{"compound": "γ′-Ni₃Al", "space_group": "Pm3̄m, cubic", "system": "+1.6% uniaxial strain along [111]", "method": "vdW-DF2", "V/N [Å³/atom]": 12.2}
{"compound": "PbIr₂S₆", "space_group": "P3̄1m, trigonal", "method": "DFT (r2SCAN)", "V/N [Å³/atom]": 20.7}
{"compound": "Zr₂WAg", "space_group": "P4/mmm, tetragonal", "method": "N12", "V/N [Å³/atom]": 19.3}
{"compound": "TiTaNiCu2", "space_group": "P4/nmm", "system": "-1.2% biaxial strain in the (110) plane", "method": "BLYP", "V/N [Å³/atom]": 14.2}
{"compound": "C₈H₆O₂", "space_group": "P2₁/c, monoclinic", "method": "r2SCAN+D3(BJ)", "remark": "doubtful: the cell may not be fully relaxed", "V/N [Å³/atom]": 9.9}
{"compound": "LaIr₂GaSi", "space_group": "I4mm, tetragonal", "method": "LAK", "V/N [Å³/atom]": 18.8}
{"compound": "CaTi2O4-type MgAl₂O₄", "system": "+2.4% biaxial strain in the (001) plane", "measured": "unstrained MgAl2O4 (Fd-3m): volume = 9.42 Å³/atom (diffraction)", "method": "DFT (r2SCAN)", "V/N [Å³/atom]": 8.8}
{"compound": "Ti5BSn3", "space_group": "P63/mcm", "method": "DFT (r2SCAN)", "V/N [Å³/atom]": 17.1}